Calculated properties

At the BEEF-vdW level, CsNa$_{2}$Sb (No. 225) (compare: structure) shows a BEEF-vdW formation energy of -0.363 eV atom⁻¹, a BEEF-vdW ensemble spread in E$_{form}$ of 0.125 eV atom⁻¹, a σ(ΔE) relative to the lower-energy polymorph reported in its trial of 45 meV/atom and an ensemble probability of being more stable than the lower-energy structure reported in its trial of 5 %. At the BEEF-vdW level, TlAgF6 (P-1) (compare: mixture) (remark: relaxed again to a volume 13% larger than its try's) shows a BEEF-vdW formation energy of -1.470 eV atom⁻¹, a BEEF-vdW ensemble spread in E$_{form}$ of 0.185 eV atom⁻¹, an ensemble spread of the energy of decomposition into competing phases of 59 meV/atom and a proportion of ensemble members predicting it to be more stable than the competing-phase mixture of 57 %. At the BEEF-vdW level, PO$_{2}$ (No. 8) (compare: mixture) (remark: relaxed again to a c axis 7% longer than its try's) shows a BEEF-vdW formation energy of -1.774 eV atom⁻¹, a BEEF-vdW ensemble spread in E$_{form}$ of 0.156 eV atom⁻¹, an ensemble spread of the energy of decomposition into competing phases of 24 meV/atom and a proportion of ensemble members predicting it to be more stable than the competing-phase mixture of 44 %. At the BEEF-vdW level, Ti2NiP2 (Pmn21) (compare: mixture) shows a BEEF-vdW formation energy of -1.041 eV atom⁻¹, a BEEF-vdW ensemble spread in E$_{form}$ of 0.123 eV atom⁻¹, an ensemble spread of the energy of decomposition into competing phases of 27 meV/atom and a proportion of ensemble members predicting it to be more stable than the competing-phase mixture of 2 %. At the BEEF-vdW level, LiCaYF$_{6}$ (No. 143) (compare: mixture) shows a BEEF-vdW formation energy of -3.908 eV atom⁻¹, a BEEF-vdW ensemble spread in E$_{form}$ of 0.278 eV atom⁻¹, an ensemble spread of the energy of decomposition into competing phases of 31 meV/atom and a proportion of ensemble members predicting it to be more stable than the competing-phase mixture of 3 %. According to BEEF-vdW, Y$_{2}$Pt$_{3}$Zn (No. 194) (compare: mixture) has a BEEF-vdW formation energy of -1.021 eV atom⁻¹, a BEEF-vdW ensemble spread in E$_{form}$ of 0.095 eV atom⁻¹, an ensemble spread of the energy of decomposition into competing phases of 55 meV/atom and a proportion of ensemble members predicting it to be more stable than the competing-phase mixture of 21 %. At the BEEF-vdW level, Na$_{2}$Pd$_{2}$O$_{3}$ (No. 2) (compare: mixture) shows a BEEF-vdW formation energy of -0.909 eV atom⁻¹, a BEEF-vdW ensemble spread in E$_{form}$ of 0.212 eV atom⁻¹, an ensemble spread of the energy of decomposition into competing phases of 3 meV/atom and a proportion of ensemble members predicting it to be more stable than the competing-phase mixture of 0.0 %. At the BEEF-vdW level, TaOsP (Pnma) (compare: mixture) shows a BEEF-vdW formation energy of -0.543 eV atom⁻¹, a BEEF-vdW ensemble spread in E$_{form}$ of 0.170 eV atom⁻¹, an ensemble spread of the energy of decomposition into competing phases of 96 meV/atom and a proportion of ensemble members predicting it to be more stable than the competing-phase mixture of 24 %. According to BEEF-vdW, Be10Al2C5N2 (R3m) (compare: mixture) has a BEEF-vdW formation energy of -0.417 eV atom⁻¹, a BEEF-vdW ensemble spread in E$_{form}$ of 0.214 eV atom⁻¹, an ensemble spread of the energy of decomposition into competing phases of 9 meV/atom and a proportion of ensemble members predicting it to be more stable than the competing-phase mixture of 0.0 %. At the BEEF-vdW level, Be$_{3}$O(CN$_{2}$)$_{2}$ (No. 156) (compare: mixture) shows a BEEF-vdW formation energy of -0.805 eV atom⁻¹, a BEEF-vdW ensemble spread in E$_{form}$ of 0.196 eV atom⁻¹, an ensemble spread of the energy of decomposition into competing phases of 12 meV/atom and a proportion of ensemble members predicting it to be more stable than the competing-phase mixture of 0.0 %. At the BEEF-vdW level, Ta$_{3}$WC$_{3}$ (No. 160) (compare: mixture) shows a BEEF-vdW formation energy of -0.464 eV atom⁻¹, a BEEF-vdW ensemble spread in E$_{form}$ of 0.169 eV atom⁻¹, an ensemble spread of the energy of decomposition into competing phases of 16 meV/atom and a proportion of ensemble members predicting it to be more stable than the competing-phase mixture of 4 %. According to BEEF-vdW, TbHf3Ni4 (Pmm2) (compare: mixture) has a BEEF-vdW formation energy of -0.455 eV atom⁻¹, a BEEF-vdW ensemble spread in E$_{form}$ of 0.074 eV atom⁻¹, an ensemble spread of the energy of decomposition into competing phases of 3 meV/atom and a proportion of ensemble members predicting it to be more stable than the competing-phase mixture of 0.0 %. According to BEEF-vdW, TiNbN$_{2}$ (No. 166) (compare: elements) has a BEEF-vdW formation energy of -1.273 eV atom⁻¹ and a BEEF-vdW ensemble spread in E$_{form}$ of 0.218 eV atom⁻¹. At the BEEF-vdW level, CsPbI$_{3}$ (No. 63) (compare: structure) (remark: relaxed again to a b axis 6% longer than its try's) shows a BEEF-vdW formation energy of -1.088 eV atom⁻¹, a BEEF-vdW ensemble spread in E$_{form}$ of 0.074 eV atom⁻¹, a σ(ΔE) relative to the lower-energy polymorph reported in its trial of 2 meV/atom and an ensemble probability of being more stable than the lower-energy structure reported in its trial of 0.0 %. When CsPbI3 (Pnma) is measured, the formation enthalpy is -538.9 kJ/mol (solution calorimetry in DMSO). According to BEEF-vdW, PdTiF$_{8}$ (No. 5) (compare: unasked) has a BEEF-vdW formation energy of -2.339 eV atom⁻¹ and a BEEF-vdW ensemble spread in E$_{form}$ of 0.200 eV atom⁻¹. At the BEEF-vdW level, β-HfNI (compare: structure) shows a BEEF-vdW formation energy of -1.322 eV atom⁻¹, a BEEF-vdW ensemble spread in E$_{form}$ of 0.171 eV atom⁻¹, a σ(ΔE) relative to the lower-energy polymorph reported in its trial of 25 meV/atom and an ensemble probability of being more stable than the lower-energy structure reported in its trial of 0.0 %. According to BEEF-vdW, ZrOs$_{2}$Si$_{2}$ (No. 139) (compare: mixture) has a BEEF-vdW formation energy of -0.577 eV atom⁻¹, a BEEF-vdW ensemble spread in E$_{form}$ of 0.111 eV atom⁻¹, an ensemble spread of the energy of decomposition into competing phases of 61 meV/atom and a proportion of ensemble members predicting it to be more stable than the competing-phase mixture of 11 %. According to BEEF-vdW, RbKCl (P4/nmm) (compare: mixture) has a BEEF-vdW formation energy of -1.368 eV atom⁻¹, a BEEF-vdW ensemble spread in E$_{form}$ of 0.115 eV atom⁻¹, an ensemble spread of the energy of decomposition into competing phases of 9 meV/atom and a proportion of ensemble members predicting it to be more stable than the competing-phase mixture of 0.0 %. At the BEEF-vdW level, NpPuO$_{4}$ (No. 123) (compare: elements) shows a BEEF-vdW formation energy of -3.191 eV atom⁻¹ and a BEEF-vdW ensemble spread in E$_{form}$ of 0.394 eV atom⁻¹. According to BEEF-vdW, Mn5Si3-type Zr$_{5}$Si$_{3}$ (compare: mixture) has a BEEF-vdW formation energy of -0.817 eV atom⁻¹, a BEEF-vdW ensemble spread in E$_{form}$ of 0.135 eV atom⁻¹, an ensemble spread of the energy of decomposition into competing phases of 19 meV/atom and a proportion of ensemble members predicting it to be more stable than the competing-phase mixture of 5 %. When it is measured, the formation enthalpy is -138 kcal/mol (298 K). According to BEEF-vdW, IF$_{3}$ (No. 62) (compare: mixture) has a BEEF-vdW formation energy of -1.411 eV atom⁻¹, a BEEF-vdW ensemble spread in E$_{form}$ of 0.146 eV atom⁻¹, an ensemble spread of the energy of decomposition into competing phases of 43 meV/atom and a proportion of ensemble members predicting it to be more stable than the competing-phase mixture of 2 %. According to BEEF-vdW, K$_{2}$CuSb (No. 63) (compare: mixture) has a BEEF-vdW formation energy of -0.367 eV atom⁻¹, a BEEF-vdW ensemble spread in E$_{form}$ of 0.112 eV atom⁻¹, an ensemble spread of the energy of decomposition into competing phases of 41 meV/atom and a proportion of ensemble members predicting it to be more stable than the competing-phase mixture of 83 %. At the BEEF-vdW level, SrCO3 (R3m) (compare: structure) shows a BEEF-vdW formation energy of -2.298 eV atom⁻¹, a BEEF-vdW ensemble spread in E$_{form}$ of 0.175 eV atom⁻¹, a BEEF-vdW energy difference, this structure minus the lower one in its trial report of 37 meV/atom, a σ(ΔE) relative to the lower-energy polymorph reported in its trial of 2 meV/atom and an ensemble probability of being more stable than the lower-energy structure reported in its trial of 0.0 %. In the lab, SrCO3 (strontianite, Pnma) shows a formation enthalpy of -1218 kJ/mol, or -2.525 eV/atom (298 K). At the BEEF-vdW level, Nb3N5 (Cmcm) (compare: mixture) shows a BEEF-vdW formation energy of -0.792 eV atom⁻¹, a BEEF-vdW ensemble spread in E$_{form}$ of 0.214 eV atom⁻¹, an ensemble spread of the energy of decomposition into competing phases of 94 meV/atom and a proportion of ensemble members predicting it to be more stable than the competing-phase mixture of 25 %.